Measurements on the (110) surface of GaP (F-43m) find an electron affinity of 3.74 eV ((110) face, photoemission ionisation energy less the band gap). The (110) facet of zinc-blende GaP (7.7 Å thin film) was studied in PBEsol+D3, where its CBM depth below vacuum equals 4.25 eV.
The (311) facet of α-Li2O (12.6 Å thin film) was studied in GGA-PBE, where its CBM depth below vacuum equals 1.54 eV.
Within GGA-PBE, the (10-10) facet of Mg1 O2 Zn1 [R-3m] (3.5 Å thin film) is found to have a CBM depth below vacuum of 4.10 eV.
The (010) facet of Al2 As5 Ga2 In1 [Cm] (6.2 Å thin film) was studied in GGA-PBE, where its CBM depth below vacuum equals 4.70 eV.
A sheet of Sb2Se2Te [R3m] (1 layer) was studied in r²SCAN+D3(BJ) (remark: doubtful), where its CBM depth below vacuum equals 4.61 eV.
An atomically thin sheet of In1 Sb1 Te3 [R3m] (1-layer) was studied in PBE+D3(BJ) (remark: doubtful), where its CBM depth below vacuum equals 4.51 eV.
Measurements on MoS2 (P63/mmc) find an electron affinity of 4 eV. An atomically thin sheet of 3R-MoS2 (1-layer) was studied in r²SCAN, where its CBM depth below vacuum equals 4.20 eV.
In experiments on HfO2 (phase not stated), the electron affinity is 2.7 eV. Within GGA-PBE, the (100) surface of HfO2 [P42/nmc] (7.2 Å film) is found to have a CBM depth below vacuum of 2.03 eV.
Within HSE06@PBE, the (11-20) facet of CuPt-ordered InGaP2 [R3m] (6.1 Å thin film) is found to have a CBM depth below vacuum of 4.49 eV.
The (010) facet of Ca1 Mg1 Si1 [Pnma] (8.8 Å thin film) was studied in GGA-PBEsol, where its CBM depth below vacuum equals 3.04 eV.
The (11-20) facet of Hg4 Se5 Zn1 [R3m] (8.7 Å thin film) was studied in revTPSS, where its CBM depth below vacuum equals 4.65 eV.
Within r²SCAN, the (010) facet of Mg1 O2 Sn1 [P21/m] (3.5 Å thin film) is found to have a CBM depth below vacuum of 2.73 eV.
A sheet of Cd2AsI [P3m1] (1 layer) was studied in HSE, where its CBM depth below vacuum equals 3.50 eV.
A sheet of GeSb2Te4 was studied in GGA-PBEsol, where its CBM depth below vacuum equals 4.11 eV.
Experimentally, SiO2 (amorphous) has an electron affinity of 0.9 eV (300 K, approximate). The (100) surface of stishovite (SiO2) [P42/mnm] (12.6 Å film) was studied in GGA-PBEsol, where its CBM depth below vacuum equals 3.95 eV.
As measured, the (110) surface of GaAs (F-43m) has an electron affinity of 4.07 eV (single crystal, (110) face, photoelectric threshold minus gap). Within HSE06@PBE, the (110) surface of zinc-blende GaAs [F-43m] (18.3 Å film) is found to have a CBM depth below vacuum of 4.00 eV.
The (100) surface of Zn5SeTe4 [Imm2] (4.2 Å film) was studied in PBE+D3, where its CBM depth below vacuum equals 2.50 eV.
The (001) surface of rock-salt MgS [Fm-3m] (10.4 Å film) was studied in r²SCAN, where its CBM depth below vacuum equals 2.24 eV.
Within LDA, a sheet of WSSe [R3m] (2 layers) (remark: doubtful) is found to have a CBM depth below vacuum of 3.72 eV.
An atomically thin sheet of Cd1 Cl4 Zn1 [C2/m] (layer count 3) was studied in RPBE+D3, where its CBM depth below vacuum equals 3.70 eV.
The (010) surface of beta-Ag2Te [P21/c] (6.8 Å film) was studied in GGA-PBE, where its CBM depth below vacuum equals 4.03 eV.
Within GGA-PBE, the (11-20) surface of InGa2Al2Sb5 [R3m] (4.5 Å film) is found to have a CBM depth below vacuum of 3.79 eV.
The (11-20) surface of GaAl4Sb5 [R3m] (6.5 Å film) was studied in BLYP+D3, where its CBM depth below vacuum equals 4.18 eV.
Within SCAN, a sheet of Si2AsP (remark: doubtful) is found to have a CBM depth below vacuum of 3.83 eV.
The (010) facet of Ge1 N4 Sn2 [P21/m] (8.3 Å thin film) was studied in HSE, where its CBM depth below vacuum equals 5.27 eV.
An atomically thin sheet of Bi2 In1 S2 Sb1 Te4 was studied in r²SCAN+rVV10 (remark: doubtful), where its CBM depth below vacuum equals 4.41 eV.
A (10-10) film of CdTe (about 12 Å thick, with Se for the outermost Te) was studied in GGA-PBE, where its CBM depth below vacuum equals 4.45 eV.
Within HSE, the (110) facet of Cl2 Li1 Na1 [P4/mmm] (10.7 Å thin film) is found to have a CBM depth below vacuum of 1.13 eV.
Within PBE+D3(BJ), an atomically thin sheet of Ag1 Br4 Sb1 [P2/m] (1-layer) is found to have a CBM depth below vacuum of 4.56 eV.
An atomically thin sheet of H1 Si3 (Br-terminated in place of the outermost H) was studied in HSE, where its CBM depth below vacuum equals 4.33 eV.
A sheet of skippenite (Bi2Se2Te) [R-3m] (1 layer) was studied in GGA-PBE, where its CBM depth below vacuum equals 4.53 eV.
Within LDA, a sheet of WMoS2Se2 [Cm] (2 layers) (remark: doubtful) is found to have a CBM depth below vacuum of 4.17 eV.